Computed values

crystal & symmetry & system & method & remark & result & experiment \\
\hline
tetragonal Ca1 O3 Pb2 & I4/mmm & - & HSE06 hybrid DFT & - & calculated bandgap 2.09 eV & - \\
SrCaSi4 & P-3m1 & - & r2SCAN meta-GGA & - & mass density 2.96 g/cc; energy relative to the most stable decomposition products 16 meV atom⁻¹; cohesive energy of the solid 4.17 eV per atom; DOS(E$_{F}$) 0.17 per eV per atom & - \\
hexagonal Ir1 Sc1 Sn1 & P$\bar{6}$2m & - & r2SCAN meta-GGA & - & optical transmission window width above the lowest-energy plasmon 0.00 eV; photon-energy span of the hyperbolic band 0.23 eV; C* value in CIELAB colour space 1; L* 74; a* (CIE 1976 L*a*b*) -1; b* color value (+ yellow, − blue) -1 & - \\
orthorhombic Bi1 Br1 O2 Sr1 & Cmcm & - & r2SCAN meta-GGA & - & magnetic moment per atom 0.00 μB/atom & - \\
trigonal Li1 Mg2 Te3 Tl1 & P3m1 & - & r2SCAN+rVV10 & - & mass density 4.85 g/cc; energy relative to the most stable decomposition products 21 meV atom⁻¹; cohesive energy of the solid 3.05 eV per atom & - \\
monoclinic F3 K3 P4 & P2/m & - & r2SCAN meta-GGA & - & mass density 2.71 g/cc; energy relative to the most stable decomposition products 80 meV atom⁻¹; cohesive energy of the solid 3.55 eV per atom & - \\
hexagonal Pt2 Sr1 Zn3 & P6/mmm & - & r2SCAN meta-GGA & - & volume 18.4 A^3/atom & - \\
monoclinic F1 N1 Sr1 & C2/m & - & rev-vdW-DF2 & - & volume 15.7 A^3/atom & - \\
hexagonal ThCl$_{3}$ (thorium trichloride) & P6$_{3}$/m & - & HSE06 hybrid DFT & - & calculated bandgap 0.00 eV & - \\
monoclinic Na$_{2}$Ti$_{4}$O$_{9}$ (sodium tetratitanate) & C2/m & - & r2SCAN meta-GGA & - & ion-clamped dielectric constant 4.97; lowest optic-mode frequency ω$_{opt}$,min 68 cm^-1; highest Γ-point phonon frequency including LO–TO splitting 948 cm^-1; vibrational frequency of sodium moving in phase with its own copies 149 cm^-1 & - \\
monoclinic Al12 O21 Sr8 Te2 & Pm & - & r2SCAN with independent particles and HSE06's gap & - & IPA optical dielectric constant 3.28; constringence 15.5; polarization anisotropy of the absorption onset 0.62 eV; linear absorption coefficient at a wavelength of 589 nm 0.00 per μm & - \\
hexagonal C1 Ga1 Mo1 Sc1 & P6$_{3}$mc & - & r2SCAN meta-GGA & - & mass density 6.39 g/cc; energy relative to the most stable decomposition products 54 meV atom⁻¹; cohesive energy of the solid 5.52 eV per atom; DOS(E$_{F}$) 0.43 per eV per atom & - \\
LiNbO3-type magnesium titanate & R3c & - & r2SCAN meta-GGA & without LO-TO splitting & highest phonon wavenumber at q = 0 (without LO–TO splitting) 797 cm^-1 & MgTiO3 (R-3): highest zone-centre phonon = 714 cm⁻¹ (powder, 293 K, Raman spectroscopy) \\
hexagonal C1 Si3 V2 Zr3 & P6$_{3}$/mcm & - & r2SCAN meta-GGA & - & magnetic moment per atom 0.00 μB/atom & - \\
triclinic C1 O7 Si1 Y2 & P$\bar{1}$ & - & r2SCAN, of the electrons alone, at long wavelengths & - & index of refraction 1.819; birefringence magnitude 0.087 & refractive index = 1.824 (iimoriite, at 589 nm, triclinic mineral) \\
rhombohedral Pd3 Se2 Sn2 & R$\bar{3}$m & - & DFT (PBEsol) & - & volume 19.6 A^3/atom & - \\
CsClO3 & R3m & - & HSE06 hybrid DFT & - & calculated bandgap 6.99 eV & - \\
SrPt2Cd4 & P42/mnm & - & r2SCAN meta-GGA & - & formation energy per atom -0.53 eV per atom & - \\
triclinic F8 La2 O4 Sr5 & P$\bar{1}$ & spin polarization neglected & r2SCAN+rVV10 & - & volume 17.6 A^3/atom & - \\
monoclinic C2 Cl2 N2 S2 Ti1 & P2/c & - & r2SCAN+D4 & - & lowest optic-mode frequency ω$_{opt}$,min -18 cm^-1; highest Γ-point phonon frequency including LO–TO splitting 2150 cm^-1 & - \\
rhombohedral Ca2 Cl1 P1 & R$\bar{3}$m & - & r2SCAN+rVV10 with independent particles and HSE06's gap, at 589 nm & - & birefringence at 589 nm (if below the direct band gap) 0.128; index of refraction at λ = 589 nm (if hν is below the direct bandgap) 2.50 & - \\
orthorhombic Ba1 Mg4 Pt1 & Cmcm & - & r2SCAN+rVV10 & - & magnetic moment per atom 0.00 μB/atom & - \\
tetragonal B2 C1 Co2 Th1 & I4/mmm & - & r2SCAN meta-GGA & - & volume 11.2 A^3/atom & - \\
orthorhombic Br3 Li2 Na1 & Cmc2$_{1}$ & - & DFT (PBEsol) & - & mass density 2.81 g/cc & - \\